DFT results

At the MACE-MPA-0 (machine-learned potential) level, Ba2PtCdC6 (space group Fm-3m) (remark: without LO-TO splitting) shows an ω_max(Γ) of 610 cm^-1.
At the r2SCAN level, ordered Ge0.25Si0.75O2 (space group Immm) (+3% (010) biaxial strain) (remark: without LO-TO splitting) shows an ω_max(Γ) of 889 cm^-1.
According to r2SCAN, Ca3SiSe (space group Imma) (-3% biaxial strain in the (001) plane) (remark: without LO-TO splitting) has an ω_max(Γ) of 299 cm^-1.
At the PBE level, rutile SnO2 (+2% (001) biaxial strain) (remark: without LO-TO splitting) shows an ω_max(Γ) of 674 cm^-1. As measured, unstrained SnO2 (rutile (cassiterite), P42/mnm) has a highest zone-centre phonon of 773 cm⁻¹ (Raman).
According to MACE-MPA-0 (machine-learned potential), AuCuHg2Si2 (space group F222) (remark: without LO-TO splitting) has an ω_max(Γ) of 202 cm^-1.
At the GFN1-xTB (tight binding) level, CV2 (space group P-3m1) (+1.5% (0001) biaxial strain) (remark: without LO-TO splitting) shows an ω_max(Γ) of 402 cm^-1.
According to PET-OMat-S+D3(BJ) (machine-learned potential), ordered Cd0.5Zn0.5Te (space group P3m1) (remark: without LO-TO splitting) has an ω_max(Γ) of 177 cm^-1.
At the SevenNet-0 (machine-learned potential) level, Nb7Cu6 (space group R-3m) (remark: without LO-TO splitting) shows an ω_max(Γ) of 272 cm^-1.